{"compound": "EuSrAsI", "space_group": "No. 160", "system": "+4.5% shear strain between [1-100] and [0001]", "method": "GGA-PBEsol", "net magnetic moment μ [μB per atom]": 1.75}
{"compound": "CrNbN₂", "space_group": "No. 123", "method": "MACE-MPA-0 (machine-learned potential)", "Voigt–Reuss–Hill shear modulus [GPa]": 56.04, "E_Hill [GPa]": 155.3, "single-crystal elastic constant C11 [GPa]": 306.4, "single-crystal elastic constant C12 [GPa]": 263.2, "single-crystal elastic constant C13 [GPa]": 113.5, "single-crystal elastic constant C33 [GPa]": 452.9}
{"compound": "Gd₃Ir₇Au₂", "space_group": "No. 166", "method": "PBE+U", "lattice parameter a [Å]": 5.390, "c-axis length [Å]": 26.56}
{"compound": "O3-type sodium cobalt oxide", "method": "TASK", "remark": "doubtful: the result may have an error that comes from the set-up or the analysis", "calculated band gap [eV]": 1.74}
{"compound": "CdSnCu₂S₄", "space_group": "No. 5", "method": "revPBE", "mean density of states in a window of roughly ±0.4 eV centred on EF [states/eV per atom]": 0.413}
{"compound": "SiO2", "space_group": "Imma", "method": "MACE-MPA-0+D3(BJ) (machine-learned potential)", "average volume per atom [A^3/atom]": 18.7, "measured": "SiO2 (P3221): volume = 12.55 Å³/atom (diffraction)"}
{"compound": "MnFeCo2Ni4", "space_group": "Pmm2", "system": "+4.5% shear strain between [010] and [001]", "method": "r²SCAN", "net magnetic moment μ [μB per atom]": 1.55}
{"compound": "SrPbF₄", "space_group": "No. 129", "method": "LDA", "average electron effective mass [m₀]": 0.63}
{"compound": "Ba2PbSn3O9", "space_group": "P4/mmm", "method": "r²SCAN", "average volume per atom [A^3/atom]": 14.0}
{"compound": "SiGe", "space_group": "No. 156", "method": "Tersoff (force field)", "remark": "without LO-TO splitting", "maximum zone-center phonon frequency (no LO-TO splitting) [cm^-1]": 504, "measured": "Si0.5Ge0.5 (diamond-type random alloy, Fd-3m): highest zone-centre phonon = 490 cm⁻¹ (film, 300 K, Raman scattering)"}
{"compound": "MnFe₂Ni₉", "space_group": "No. 164", "system": "-1.5% uniaxial strain along [11-20]", "method": "MEAM (force field)", "total energy per atom referenced to zero strain [meV/atom]": 1.878, "applied uniaxial stress (σ > 0 for tension) [GPa]": -3.647}
{"compound": "TiWO5", "space_group": "Pmma", "method": "r²SCAN", "remark": "doubtful: it includes the strain energy of another functional's geometry", "formation enthalpy [eV atom⁻¹]": -2.58}
{"compound": "In₄P₂AsSb", "space_group": "No. 115", "system": "+1.5% biaxial strain in the (001) plane", "method": "GGA-PBEsol", "calculated band gap [eV]": 0.00}
{"compound": "Ga7AlP8", "space_group": "P-4m2", "method": "GFN1-xTB (tight binding)", "remark": "without LO-TO splitting", "maximum zone-center phonon frequency (no LO-TO splitting) [cm^-1]": 393}
{"compound": "GeSi₂O₆", "space_group": "No. 5", "system": "-1.2% uniaxial strain along [001]", "method": "PET-OMAD-S (machine-learned potential)", "average volume per atom [A^3/atom]": 13.0}
{"compound": "FeCoPt₂", "space_group": "No. 225", "method": "PET-OMat-S (machine-learned potential)", "remark": "not the ground state", "average volume per atom [A^3/atom]": 13.8}
{"compound": "MgZnSe₂", "space_group": "No. 115", "system": "+1% biaxial strain in the (100) plane", "method": "PET-MAD-S 1.6 (machine-learned potential)", "total energy per atom referenced to zero strain [meV/atom]": 1.503, "mean in-plane normal stress in the tension-positive convention [GPa]": 0.987}
{"compound": "cinnabar-type mercury telluride", "system": "-2% biaxial strain in the (0001) plane", "method": "r²SCAN", "calculated lowest direct bandgap [eV]": 1.034, "measured": "unstrained HgTe (F-43m): band gap = 0.0 eV (300 K)"}
{"compound": "LiGaMo₂O₈", "space_group": "No. 2", "system": "-3.6% biaxial strain in the (010) plane", "method": "r²SCAN", "minimum optical phonon frequency ω_min at the Γ point (imaginary modes negative) [cm^-1]": 81.42, "direction-averaged optical dielectric constant": 3.724, "static refractive index n(0) averaged over directions": 1.930}
{"compound": "HfZrN₂", "space_group": "No. 187", "method": "LDA", "average volume per atom [A^3/atom]": 11.4}
{"compound": "La₂YLuO₆", "space_group": "No. 6", "method": "SevenNet-0 (machine-learned potential)", "formation enthalpy [eV atom⁻¹]": -3.50}
{"compound": "In₂PAs", "space_group": "No. 31", "system": "+0.5% uniaxial strain along [100]", "method": "GGA-PBE", "distance from In to its farthest first-shell neighbor [Å]": 2.669, "mean lateral strain ε_lat [%]": -0.141}
{"compound": "Ge₂N₂O", "space_group": "No. 44", "system": "+3% uniaxial strain along [010], other dimensions held", "method": "GGA-PBE", "reciprocal of the direction-averaged inverse hole effective mass [m₀]": 1.331, "total energy per atom referenced to zero strain [meV/atom]": 6.469, "applied uniaxial stress (σ > 0 for tension) [GPa]": 4.959}
{"compound": "In₂AlP₂As", "space_group": "No. 156", "method": "optB88-vdW", "formation enthalpy [eV atom⁻¹]": -0.35}
{"compound": "NbMo₅", "space_group": "No. 65", "system": "+2% biaxial strain in the (001) plane", "method": "GGA-PBEsol", "lattice parameter a [Å]": 3.213, "unit-cell edge length b [Å]": 4.561, "c-axis length [Å]": 13.10, "volumetric mass density [g/cm^3]": 9.906, "average nearest-neighbor distance [Å]": 2.694, "minimum first-shell distance around Mo [Å]": 2.676}
{"compound": "LaScSb₂O₆", "space_group": "No. 160", "method": "GGA-PBE", "K0 [GPa]": 64}
{"compound": "Pb2TiVO6", "space_group": "P4/mmm", "method": "HSEsol", "calculated band gap [eV]": 0.00}
{"compound": "Si5Ge2Sn3", "space_group": "R3m", "system": "-1.5% biaxial strain in the (0001) plane", "method": "GFN1-xTB (tight binding)", "average volume per atom [A^3/atom]": 25.0}
{"compound": "Ba₂PbMoO₆", "space_group": "No. 123", "method": "MACE-MPA-0 (machine-learned potential)", "Voigt–Reuss–Hill shear modulus [GPa]": 53.35, "E_Hill [GPa]": 135.1, "single-crystal elastic constant C11 [GPa]": 186.5, "single-crystal elastic constant C12 [GPa]": 63.21, "single-crystal elastic constant C13 [GPa]": 50.03, "single-crystal elastic constant C33 [GPa]": 167.8}
{"compound": "Mg2CuCd", "space_group": "Fm-3m", "method": "SCAN", "formation enthalpy [eV atom⁻¹]": -0.13}
{"compound": "ZrSi2O6", "space_group": "C222", "system": "at 3 GPa", "method": "GGA-PBEsol", "average volume per atom [A^3/atom]": 16.6}
{"compound": "normal spinel magnesium gallate", "system": "-2% biaxial strain in the (001) plane", "method": "GGA-PBE", "total energy per atom referenced to zero strain [meV/atom]": 5.311, "mean in-plane normal stress in the tension-positive convention [GPa]": -3.991}